With rev-vdW-DF2, we obtain for V_La^{×} in AsLa2Sb (P63/mmc) (32-atom simulation cell, with respect to the elemental phases) (remark: doubtful: it includes the strain energy of another functional's geometry) a defect formation enthalpy ΔH_f of 5.6 eV.
With r²SCAN, we obtain for a CuGaGe(110) slab (F-43m) (10.2 Å thick layer) a surface energy γ of 0.9 J/m2.
With PBEsol, we obtain for Ti2Ru3Ni2Al3 (P4mm) a cell volume per atom of 13 Å^3/atom.
With HSE12, we obtain for AlNdSi2 (P-3m1) a cell volume per atom of 20 Å^3/atom.
With HSE06, we obtain for Ag2Au2GaSn7 (P1) (dopant pair: middle) a DOS within ~0.4 eV of E_F of 0.367 states/eV per atom.
With PBEsol, we obtain for FePt2W (P4/mmm) a cell volume per atom of 14 Å^3/atom.
Calculations on W_Ge^{×} in Ge2MoSi6W3 (C2/m) (36-atom simulation cell, with respect to the elemental phases) with PBEsol yield a defect formation enthalpy ΔH_f of 2.9 eV.
Calculations on a neutral Tc vacancy in CsTcCl6 (R-3m) (32-atom cell, from the pure elements) with rMS-RPBEl (remark: doubtful: it includes the strain energy of another functional's geometry) yield a defect formation enthalpy ΔH_f of 8.4 eV.
Calculations on Ta2Re3W2 (Cm) with vdW-DF-cx (remark: doubtful: it includes the strain energy of another functional's geometry) yield a mixing energy relative to Ta2W5 and Ta2Re5 in the C2/m structure of -43.12 meV per atom.
Calculations on wolframite-type magnesium wolframate (P2/c) with HISS yield a theoretical widest band gap in the vicinity of the Fermi level of 5.828 eV and a theoretical HOMO-LUMO gap of 5.828 eV. In the lab, MgWO4 (P2/c) shows an optical gap of 4.17 eV (at an unstated temperature, by ultraviolet–visible spectroscopy, on a sample made by solid-state reaction).
Calculations on As5In8P2Sn (P2) (widely separated impurity pair) with PBEsol (remark: doubtful: the reference from which the result counts may be unsound) yield an energy of the pair relative to the two isolated defects of 0.117 eV.
Calculations on Ge5SeSn3Te7 (P1) with HSE06 yield a theoretical widest band gap in the vicinity of the Fermi level of 0.495 eV and a theoretical HOMO-LUMO gap of 0.495 eV.